First-principles data

Compound & Symmetry & System & Method & Computed smallest direct gap [eV] & experiment \\
\hline
Ga₅P₂As₃ & R3m & - & rev-vdW-DF2 & 0.395 & GaAs0.6P0.4 (alloy, F-43m): band gap 1.91 eV (300 K) \\
GaNbC₂ & P6₃mc & +3% biaxial strain in the (11-20) plane, other dimensions held & HSE06@PBE & 1.549 & - \\
ilmenite-type zinc metagermanate & - & at 3 GPa & DFT (PBEsol) & 2.679 & - \\
GeSi₁₅ & Amm2 & +0.5% biaxial strain in the (010) plane & revTPSS & 0.600 & - \\
SnTeO₄ & Cmmm & at 5 GPa & PBE0@PBE & 3.528 & - \\
In₃GaSe₄ & P3m1 & +1% biaxial strain in the (11-20) plane, other dimensions held & HSE06@PBE & 0.923 & - \\
CuInSSe & Pmm2 & - & r2SCAN meta-GGA & 0.216 & CuInSSe (alloy, I-42d): band gap 1.2 eV \\
Al₅PAs₄ & Cm & - & HSE06@PBE & 2.627 & - \\